LiMn2F7 (#15)
functional: r2SCAN+U
K0: 46 GPa

Ba2HoCl7 (#14)
functional: r²SCAN
remark: 4f levels left out
computed bandgap energy: 5.40 eV

Lu2PdO4 (Cmce)
functional: the study of doping limits (r2SCAN, against HSE06's band edges)
n-type doping limit below the CBM: -0.147 eV
p-type pinning level E_pin − E_VBM: 0.30 eV

Li4WO5 (#79)
functional: an optimally tuned hybrid (PBE-based)
tuned short-range exact-exchange admixture: 26.3 %
mean-square spread of the Wannier orbital chosen for optimal tuning: 1.02 Å²

CuAlP2S6 (#5)
functional: HSE
computed bandgap energy: 2.70 eV

ZrTiMo (Imma), (103) surface
functional: r²SCAN
γ_surf: 2.12 J/m^2

TlV2SbO8 (#62)
functional: HSE
computed bandgap energy: 4.36 eV

MgHfN2 (R-3m)
functional: r²SCAN
G: 144 GPa
elastic modulus (E): 347 GPa

Bi2Si3O9 (0001) (#176)
functional: the study of adsorption in HSE06 (starting from r2SCAN's structures)
HSE06 ΔE_ads(H): 0.59 eV

huanzalaite (magnesium tungsten oxide)
functional: r2SCAN+U
G: 70 GPa
elastic modulus (E): 182 GPa

ZnBeGe2N4 (#82)
functional: r²SCAN
formation enthalpy: -0.51 eV/atom

rhodium(III) iodide (#12)
functional: r2SCAN+D4
magnetic moment: 0.00 μ_B/atom

Zr3NbSe8 (#166)
functional: r²SCAN
atomic volume: 26.6 Å3/atom

Zr2CuSi2 (001) (#12)
functional: r²SCAN
vacuum work function: 4.70 eV

Bi7O5F11 (#5)
functional: r²SCAN
mean specific surface energy of the Wulff polyhedron: 0.43 J/m^2

SrLaIn (#194)
functional: r²SCAN
ρ: 5.44 g/cm3
formation energy ΔEcp relative to the most competing phases: -25 meV per atom
crystal binding energy relative to isolated atoms: 3.21 eV/atom
D(EF): 0.12 per eV per atom

anhydrite (CaSO4) (Cmcm)
functional: r2SCAN+rVV10
magnetic moment: 0.00 μ_B/atom

Hf7SiO16 (P1), interstitial Be
functional: r2SCAN, against HSE06's band edges
donor transition level below the conduction band minimum: 1.11 eV
trap depth of the deepest defect level, relative to the nearest band edge: 1.11 eV

CuAlSeS (11-1) (#9)
functional: r²SCAN
γ_surf: 0.53 J/m^2

Mg16HfSn15P32 (#82)
functional: r2SCANh
formation enthalpy: -0.45 eV/atom

PrMg2Ni9 (R-3m)
functional: r²SCAN
G: 68 GPa
elastic modulus (E): 175 GPa

MgCu5Ga7 (#44)
functional: r²SCAN
ρ: 7.29 g/cm3
formation energy ΔEcp relative to the most competing phases: 62 meV per atom
crystal binding energy relative to isolated atoms: 3.24 eV/atom
D(EF): 0.25 per eV per atom

Sr2La2O5 (#64)
functional: PBEsol ΔSCF, scaled to measurement
predicted lowest Ce³⁺ 4f → 5d excitation energy: 2.58 eV

Sm2Fe4Co13 (R3m)
functional: r²SCAN
G: 56 GPa
elastic modulus (E): 148 GPa

ZrWMo (#74)
functional: RPBE
remark: +1.56 eV and +1.56 eV on other faces
RPBE adsorption energy difference E_ads(H) − E_ads(N): 1.289 eV

Hf8Zr8CN15 (#160), no spin
functional: r²SCAN
ρ: 10.38 g/cm3
crystal binding energy relative to isolated atoms: 7.37 eV/atom
D(EF): 0.277 per eV per atom

wurtzite-stannite copper cadmium germanium sulfide (#31)
functional: an optimally tuned hybrid (PBE-based)
tuned short-range exact-exchange admixture: 24.3 %
mean-square spread of the Wannier orbital chosen for optimal tuning: 4.50 Å²

KLaMo2O8 (#15), Nb_Mo
functional: r2SCAN, against HSE06's band edges
donor transition level below the conduction band minimum: 3.32 eV
trap depth of the deepest defect level, relative to the nearest band edge: 1.44 eV
acceptor ionization energy: 1.44 eV
defect capture barrier Eb (classical): 0.98 eV
acceptor-related emission peak energy: 2.21 eV

KAgSe (#129)
functional: DD-RSH-CAM with spin-orbit coupling
computed bandgap energy: 1.96 eV

suzukiite (BaVSi2O7)
functional: r2SCAN+U
formation enthalpy: -3.08 eV/atom

Li7Mn16O32 (#1)
functional: r2SCAN+U
atomic volume: 10.2 Å3/atom

Zn8Ti7GeN16 (#1)
functional: r2SCANh
formation enthalpy: -1.00 eV/atom